Calculated properties

Within DFT-PBEsol, Cd6Te4SSe in Cm is found to have an E_form of -0.45 eV atom⁻¹.
Within PET-OMAD-S+D3(BJ) (machine-learned potential), NaBaAlH₆ in F-43m, No. 216 (remark: without LO-TO splitting) is found to have a top zone-centre optical mode of 1462 cm^-1.
Within B3PW91, 4H-zinc sulfide is found to have a calculated band-gap energy of 3.72 eV. In the lab, ZnS (P63mc) shows a band gap of 3.85 eV (4H).
Within hybrid DFT (HSE06), VW₂CN₂ in C2, No. 5 is found to have a Debye temperature (elastic) of 727.2 K.
Within r2SCAN+D3(BJ)-ATM, BiVO₄ (bismuth vanadate) in C2, No. 5 is found to have a calculated band-gap energy of 3.24 eV.
ordered Hg₀.₅Cd₀.₅S in Cm, No. 8 was studied in Stillinger-Weber (force field), where its atomic volume equals 25.0 Å3/atom.
Ga2Se2Te in I41md (+4.5% biaxial strain in the (100) plane, other dimensions held) was studied in DFT (r2SCAN), where its strain energy equals 21.69 meV atom⁻¹ and its average in-plane normal stress (+ tensile, − compressive) equals 2.431 GPa.
Within DFT-PBEsol, Cu₂Zn₃ in R-3m, No. 166 is found to have a calculated band-gap energy of 0.00 eV.
AuAg in Pmmn was studied in DFT (r2SCAN), where its E_form equals -0.05 eV atom⁻¹. As measured, Ag0.5Au0.5 (alloy, Fm-3m) has a formation enthalpy of -0.95 kcal/mol (solid solution).
Within DFT (r2SCAN), Al₂RuPd in Fm-3m, No. 225 is found to have a calculated band-gap energy of 0.00 eV.
Within r2SCAN+D3(BJ), ZrWS₄ in P2/m, No. 10 is found to have an E_form of -1.19 eV atom⁻¹.
SnO in Pmn21 (+1% biaxial strain in the (001) plane) was studied in DFT (LDA) (remark: doubtful: it relaxed to a cell whose proportions differ from the given one's by over 8%), where its atomic volume equals 17.2 Å3/atom. In the lab, unstrained SnO (P4/nmm) shows a volume of 17.46 Å³/atom (diffraction).
LaAg2InO4 in P-3m1 was studied in DFT (LDA), where its E_form equals -1.65 eV atom⁻¹.
CsCl-type iron monosilicide (at 12 GPa) was studied in DFT-PBEsol, where its bulk modulus K equals 314 GPa. In the lab, FeSi (Pm-3m) shows a bulk modulus of 225 GPa (powder, experimental equation of state to 67 GPa).
ScCu₄Cd in F-43m, No. 216 was studied in DFT-PBEsol, where its atomic volume equals 14.0 Å3/atom.
Within HISS+SOC, ZrRuCoP2 in I-4m2 is found to have a calculated band-gap energy of 0.00 eV.
Within DFT-PBEsol, Mg₂PbSiP₄ in I-4, No. 82 is found to have a direction-averaged hole mass m_h (harmonic mean) of 0.297 m_e.
Within AK13, BaSiP2O8 in C2/m (-1% uniaxial strain along [010]) is found to have an average ε_∞ of 2.607 and a direction-averaged n(0) of 1.615.
MoRh₂Al in P4/mmm, No. 123 was studied in PET-OMAD-S (machine-learned potential) (remark: without LO-TO splitting), where its top zone-centre optical mode equals 341 cm^-1.
Within PET-MAD-S 1.6 (machine-learned potential), Ag₂CuVTe₄ in P-42m, No. 111 is found to have a bulk modulus K of 20 GPa.
Sr₂AlNbO₆ (strontium aluminum niobate) in I4/m, No. 87 was studied in optPBE-vdW (remark: doubtful), where its lowest optical phonon frequency at Γ (imaginary shown as negative) equals 21.23 cm^-1.
Sr₂MgSb₂ in Cmc2₁, No. 36 (-2.4% uniaxial strain along [001]) was studied in hybrid DFT (HSE06), where its lowest optical phonon frequency at Γ (imaginary shown as negative) equals 61.40 cm^-1.
SbInSe3 in R3c was studied in DFT (LDA) (remark: doubtful: it includes the strain energy of another functional's geometry), where its E_form equals -0.31 eV atom⁻¹.
Within rVV10, TiMoCAs in P-6m2, No. 187 is found to have a density of electronic states g(E) within roughly 0.2 eV on either side of the Fermi level of 0.445 states/eV per atom.